Simulation summary

Within GGA-PBE, Ir2 Lu1 Sc1 (space group Fm3̄m, no. 225) is found to have a mean atomic volume of 17.9 A^3/atom.
Within r²SCAN, C1 K4 O3 Te2 (space group P3̄m1, no. 164) is found to have a mean atomic volume of 27.1 A^3/atom.
Cs5 Ho1 Te4 (space group Pmmn, no. 59) was studied in GGA-PBE, where its mean atomic volume equals 61.0 A^3/atom.
NaMnF4 (space group C2/m) was studied in r2SCAN+rVV10, where its mean atomic volume equals 12.6 A^3/atom. Measurements on NaMnF4 (P21/c) find a volume of 12.81 Å³/atom (diffraction).
Cr1 S2 Zn1 (space group Pm, no. 6) was studied in r²SCAN, where its mean atomic volume equals 20.0 A^3/atom.
Within r²SCAN, C1 Tc3 U1 (space group Pm3̄m, no. 221) is found to have a mean atomic volume of 14.3 A^3/atom.
BePO3F (space group P1) was studied in r²SCAN, where its mean atomic volume equals 16.8 A^3/atom.
HfCr2 (space group Fd-3m) was studied in GGA-PBE, where its mean atomic volume equals 14.9 A^3/atom.
Within r²SCAN, Co13 La6 Sn1 (space group I4/mcm, no. 140) is found to have a mean atomic volume of 19.0 A^3/atom.
Within r2SCANh, Sr2CaWO6 (space group Fm-3m) is found to have a mean atomic volume of 14.0 A^3/atom. When Sr2CaWO6 (P21/c) is measured, the volume is 13.84 Å³/atom (293 K, diffraction).
Ca1 Ir1 O4 (space group P2/c, no. 13) was studied in r²SCAN, where its mean atomic volume equals 12.8 A^3/atom.
Na8 P2 Se1 (space group Immm, no. 71) was studied in r²SCAN, where its mean atomic volume equals 22.2 A^3/atom.
CoRh (space group Pmmn) was studied in GGA-PBEsol, where its mean atomic volume equals 12.2 A^3/atom.
Co4 Cs3 O8 (space group P2, no. 3) was studied in r2SCAN+U, where its mean atomic volume equals 18.9 A^3/atom.
LiCoRhO4 (space group Imma) was studied in r²SCAN, where its mean atomic volume equals 9.9 A^3/atom.
neptunyl difluoride (space group R3̄m, no. 166) was studied in r2SCAN+rVV10, where its mean atomic volume equals 15.1 A^3/atom.